First-principles data

Calculations on Zn₄Hg₂Se₃Te₃ (space group P3m1, trigonal) with DFT (r2SCAN) yield a calculated band gap of 0.00 eV.
With WC, we obtain for TiPt4Al (space group Cmmm) (+2% biaxial strain in the (001) plane) a calculated band gap of 0.00 eV.
With M06-2X, we obtain for Zn₆S₂SeTe₃ (space group P3m1, trigonal) a calculated band gap of 3.83 eV.
Calculations on Al4AsSb3 (space group Amm2) (at 3 GPa) with revTPSS yield a calculated band gap of 0.64 eV.
Calculations on Te (space group P3121) with PBEsol+D3 (remark: doubtful: it relaxed to a cell whose proportions differ from the given one's by over 8%) yield a calculated band gap of 0.00 eV. As measured, it has a band gap of 0.34 eV (300 K).
Calculations on AuC₂N₃ (space group Cmcm, orthorhombic) (biaxial ε∥ = -1.2%, (001) plane) with GW (G₀W₀@PBE) yield a calculated band gap of 3.80 eV.
With hybrid DFT (HSE06), we obtain for niobium disilicide (NbSi₂) (space group Cmcm, orthorhombic) a calculated band gap of 0.00 eV. In experiments on NbSi2 (P6222), the band gap is 0 eV (a metal, no gap).
Calculations on ZnNa₂SiS₂Se₂ (space group Fmm2, orthorhombic) with hybrid DFT (HSE06) yield a calculated band gap of 2.12 eV.
With DD-r2SCANH, we obtain for BiSrBS₄ (space group C2/m, monoclinic) (biaxial ε∥ = -1.2%, (100) plane) a calculated band gap of 2.85 eV.
Calculations on the Ta-V-Ga compound TaVGa (space group Imma, orthorhombic) (biaxial ε∥ = -0.5%, (100) plane) with hybrid DFT (HSE06) yield a calculated band gap of 0.00 eV.
With DFT (PBEsol), we obtain for Ge₄P₅N₃ (space group R3, rhombohedral) a calculated band gap of 0.00 eV.
With DFT (PBEsol), we obtain for AlMg₂Zn₃Y₃La₃ (space group Imm2, orthorhombic) a calculated band gap of 0.00 eV.
With DFT (r2SCAN), we obtain for ordered LiAl₀.₅Ga₀.₅I₄ (space group C2, monoclinic) (-0.75% [001] uniaxial strain) a calculated band gap of 3.14 eV.
With DFT (LDA), we obtain for Ge2P2Te5 (space group P-3m1) (on the lattice of Ge2As2Te5) a calculated band gap of 0.16 eV.
Calculations on HfPdNi2Ge2 (space group P4mm) (+3% biaxial strain in the (001) plane) with hybrid DFT (HSE06) yield a calculated band gap of 0.00 eV.
With hybrid DFT (HSE06), we obtain for Sc7InO12 (space group Pm) a calculated band gap of 4.29 eV.
With DFT (PBEsol), we obtain for ordered In₀.₄Al₀.₆P₀.₂As₀.₈ (space group I4̄m2, tetragonal) (+3.6% [001]/[100] shear strain) a calculated band gap of 0.88 eV.
With hybrid DFT (HSE06), we obtain for TaNbW2C3 (space group R3m) a calculated band gap of 0.00 eV.
Calculations on Ge2PtSe6 (space group C2/m) with r2SCAN+rVV10 yield a calculated band gap of 0.55 eV.
With hybrid DFT (HSE06), we obtain for AlB4N5 (space group R3m) a calculated band gap of 4.21 eV.
With DFT (r2SCAN), we obtain for cadmium hafnium tin oxide (Cd₂HfSnO₆) (space group R3, rhombohedral) (+3% biaxial strain in (0001), no Poisson relaxation) a calculated band gap of 2.20 eV.
Calculations on ordered MgS₀.₅Se₀.₅ (space group R3̄m, rhombohedral) with HSE03 yield a calculated band gap of 2.67 eV.
With hybrid DFT (HSE06), we obtain for Ca₄SbCl₅ (space group Immm, orthorhombic) a calculated band gap of 2.06 eV.
With hybrid DFT (HSE06), we obtain for the Ca-Ni-In compound Ca₂NiIn (space group P4/mmm, tetragonal) a calculated band gap of 0.00 eV.
With DFT (r2SCAN), we obtain for ordered ZnI₀.₅Br₁.₅ (space group P4̄m2, tetragonal) a calculated band gap of 0.00 eV.
Calculations on ordered AlP₀.₆Sb₀.₄ (space group R3m, rhombohedral) with hybrid DFT (HSE06) yield a calculated band gap of 1.00 eV.
With hybrid DFT (HSE06), we obtain for ordered W₀.₅Mo₀.₅S₁.₅Se₀.₅ (space group R3m, rhombohedral) a calculated band gap of 1.43 eV.
With DFT (PBEsol), we obtain for tungsten ruthenium nitride (W₅RuN₆) (space group P6̄m2, hexagonal) a calculated band gap of 0.00 eV.
With r2SCAN+SOC, we obtain for the La-Pt-Al compound LaPt₃Al₂ (space group P6/mmm, hexagonal) (+6.75% [0001]/[112̄0] shear strain) a calculated band gap of 0.00 eV.
With HISS, we obtain for the Cu-Pt compound CuPt (space group P4/mmm, tetragonal) a calculated band gap of 0.00 eV.
Calculations on Zn₂Ba₂AsSbF₂ (space group P4mm, tetragonal) (-0.5% [100] uniaxial strain) with GAM yield a calculated band gap of 0.17 eV.
Calculations on Al₅N₂P₃ (space group Imm2, orthorhombic) with DFT (LDA) yield a calculated band gap of 0.00 eV.